First-principles data

| compound | system | experiment | theory | remark | highest zone-center phonon [cm-1] |
|---|---|---|---|---|---|
| fluorite-type strontium chloride | - | - | DFT-PBEsol | without LO-TO splitting | 180 |
| rock-salt titanium monocarbide | - | - | PET-OMAD-S (machine-learned potential) | without LO-TO splitting | 519 |
| β-cesium chloride | - | CsCl (Pm-3m): highest zone-centre phonon 101 cm⁻¹ (film, far-infrared transmission) | DFT (LDA) | without LO-TO splitting | 115 |
| AlN (aluminum nitride) | +2.4% biaxial strain parallel to (0001) | AlN (F-43m): highest zone-centre phonon 646 cm⁻¹ (film, infrared spectroscopic ellipsometry) | DFT-PBEsol | without LO-TO splitting | 696 |